DFT results

| Formula | Space group | Case | lab value | Theory | Remark | Result |
|---|---|---|---|---|---|---|
| La5YO9 | Cm, No. 8 | neutral vacant lanthanum site (Vac_La) (site 1 of 5), 45-site supercell | - | r2SCAN | - | calculated widest band gap in the vicinity of the Fermi level 3.955 eV; calculated energy gap between occupied and unoccupied states 0.071 eV |
| LaY2AlO6 | R3, No. 146 | nitrogen-for-oxygen substitution (N_O) (next to 1 Al, 1 La and 2 Y), x_N = 16.7% | - | PBE0@PBE | doubtful | calculated widest band gap in the vicinity of the Fermi level 2.905 eV |
| CuAu-ordered GaAlAs2 | - | phosphorus-for-arsenic substitution (P_As), 1 in every 16 substituted | - | revPBE+D3 | - | calculated widest band gap in the vicinity of the Fermi level 1.209 eV; calculated energy gap between occupied and unoccupied states 1.209 eV |
| SiO2 | Pna2_1, No. 33 | neutral vacant oxygen site (Vac_O) (site 2 of 2), 24-site supercell | undoped SiO2 (quartz, P3121): band gap 9.0 eV (approximate) | HSE06@PBE | - | calculated widest band gap in the vicinity of the Fermi level 6.933 eV; calculated energy gap between occupied and unoccupied states 6.933 eV |
| Ti3Si3N8 | P-6, No. 174 | - | - | PBEsol | - | calculated widest band gap in the vicinity of the Fermi level 1.921 eV; calculated energy gap between occupied and unoccupied states 1.921 eV |
| Al5P3As2 | I-4m2, No. 119 | neutral antisite aluminum on the phosphorus sublattice (Al_P) (site 1 of 2), 50-site supercell | - | HSE06 | - | calculated widest band gap in the vicinity of the Fermi level 0.780 eV; calculated energy gap between occupied and unoccupied states 0.780 eV; net spin magnetization integrated over the cell 2 μB; maximum site-projected spin moment 0.171 μB |
| SnPtS4 | P-3m1, No. 164 | - | - | LDA | - | calculated widest band gap in the vicinity of the Fermi level 0.336 eV; calculated energy gap between occupied and unoccupied states 0.336 eV |
| MgCdZn4O6 | P2/m, No. 10 | neutral vacant oxygen site (Vac_O) (site 3 of 4), 24-site supercell | - | PBE0@PBE | - | calculated widest band gap in the vicinity of the Fermi level 1.674 eV; calculated energy gap between occupied and unoccupied states 1.674 eV |
| ilmenite-type LiTaO3 | R-3 | - | LiTaO3 (R3c): band gap 4.7 eV | PBEsol | - | calculated widest band gap in the vicinity of the Fermi level 4.394 eV; calculated energy gap between occupied and unoccupied states 4.394 eV |
| hexagonal GaS | - | arsenic-for-sulfur substitution (As_S), 1 in every 16 substituted | undoped GaS (beta polytype, hexagonal, P63/mmc): band gap 2.59 eV (77 K) | HSE06 | - | calculated widest band gap in the vicinity of the Fermi level 1.434 eV; calculated energy gap between occupied and unoccupied states 0.086 eV; net spin magnetization integrated over the cell 0.997 μB; maximum site-projected spin moment 0.239 μB |
| MgSnN2 | R3m, No. 160 | neutral vacant tin site (Vac_Sn), 64-site supercell | undoped MgSnN2 (alloy, Fm-3m): band gap 2.3 eV | r2SCAN+D3(BJ)-ATM | - | calculated widest band gap in the vicinity of the Fermi level 0.445 eV; calculated energy gap between occupied and unoccupied states 0.000 eV |
| CdZn2Te3 | P3m1, No. 156 | - | - | HSE06@PBE | - | calculated widest band gap in the vicinity of the Fermi level 1.596 eV; calculated energy gap between occupied and unoccupied states 1.596 eV |